Computed values

According to r²SCAN, hexagonal diamond Si [#194] (uniaxial [0001] strain of -1%) has a calculated band gap of 0.6 eV. In the lab, unstrained Si (4-layer polytype, P63/mmc) shows a band gap of 1.2 eV (optical transmission). At the r2SCAN+D3(BJ) level, InGaS3 [Cmc21] (+0.75% biaxial strain in the (010) plane) shows a volume of 22 Å³ per atom. At the PBEsol level, KScTe2 [P63/mmc] shows a bulk modulus of 33 GPa. At the CHGNet 0.3.0 (machine-learned potential) level, Mg₃SnS₄ [#123] (+1.8% shear, axes [100] and [001]) (remark: without LO-TO splitting) shows a highest zone-center phonon frequency of 280 cm⁻¹. According to LDA, CsBrF₂ [#194] has a calculated smallest direct gap of 3.130 eV. According to PBEsol, RuGa₂ [#70] (under 3 GPa) has a calculated band gap of 0.2 eV. Experiment gives RuGa2 (Fddd) at ambient pressure an optical gap of 0.85 eV (298 K). According to PBEsol, ZrCr₂ [#227] (keeping the TaCr₂ lattice) has a density of states within about 0.2 eV of the Fermi level of 0.648 states/eV per atom and a largest spin moment on one atom of 0.000 μB. According to PET-OMat-S (machine-learned potential), Ti₄SiCN₂ [#25] (remark: without LO-TO splitting) has a highest zone-center phonon frequency of 665 cm⁻¹. At the PBEsol level, ZnIr₂Te₄ [#227] shows a formation energy of -0.2 eV per atom. According to r²SCAN, ScIrGa₂ [#63] (under 3 GPa) has a volume of 16 Å³ per atom. At the PBEsol level, NaLi2N [I-4m2] shows a bulk modulus of 33 GPa. According to GFN1-xTB (tight binding), Ga₃AlP₂As₂ [#156] (uniaxial [1-100] strain of +0.8%) has a volume of 23 Å³ per atom.